crystal; space group; system; functional; remark; result; experimental value
alpha-Ta5Si3; I4/mcm; +1.6% biaxial strain in the (001) plane; DFT-PBEsol; -; atomic volume 16 Å3/atom; unstrained Ta5Si3 (I4/mcm): volume 15.76 Å³/atom (diffraction)
W₂NbC₃; P-6m2; ordered, space group P3m1, 33% unlike pairs; WC; doubtful: it includes the strain energy of another functional's geometry; total energy with respect to the P3m1 configuration with 17% unlike-atom pairs -440.5 meV/atom; -
AgKBr₂; P-3m1; -; PET-MAD-S 1.6 (machine-learned potential); -; "VRH shear modulus G 8.68 GPa; E_VRH 23.45 GPa; elastic stiffness c11 38.54 GPa; elastic stiffness c12 20.38 GPa; elastic stiffness c13 18.40 GPa; elastic stiffness c33 44.88 GPa"; -
Cu₂ZrHfSi₄; P4mm; +2% equibiaxial strain in (001); DFT-PBE; -; (001) out-of-plane strain -1.805 %; -
MgCu2-type SrAl2; Fd-3m; -; DFT-PBEsol; -; E_f -0.3 eV atom⁻¹; -
GeHfO4; Cmmm; -; PBE0; -; computed band gap E_g 3.7 eV; -
AlIn₂SbAs₂; Imm2; -; PBEsol+D3(BJ); -; E_f -0.1 eV atom⁻¹; -
GaS; -; 2D form; DFT-r2SCAN; without LO-TO splitting; highest optical phonon frequency at Γ 374 cm^-1; -
rock-salt ZrN; Fm-3m; +0.8% biaxial strain in the (001) plane; PET-OMAD-S (machine-learned potential); without LO-TO splitting; highest optical phonon frequency at Γ 501 cm^-1; -
PtNa₂O₆; R-3; under 1.5 GPa pressure; DFT-PBEsol; doubtful; CBM effective mass 1.04 m0; -
ZrGe₂SiO₈; Immm; -; rigid-ion Morse (force field); -; energy relative to the Cmm2 ordering 2.033 meV/atom; -
Sn₃Ge₅S₄Se₄; -; 2D form, biaxial in-plane strain ε = +2%; GLLB-SC; -; m_h* (harmonic average over directions) 0.288 m0; -
Mo₂SeS₃; -; 2D form; PW91; -; ionisation energy 5.8 eV; -
pyrite-type RuS₂; -; -; DFT (LDA); -; E_f -0.9 eV atom⁻¹; formation enthalpy -206 kJ/mol (298 K)
NaMnBi; P4/nmm; +1.5% biaxial strain in the (110) plane; DFT-PBE; -; magnetization M 0.0 μB per atom; -
AlLiSe₂; R-3m; -; optB88-vdW; -; E_f -1.1 eV atom⁻¹; -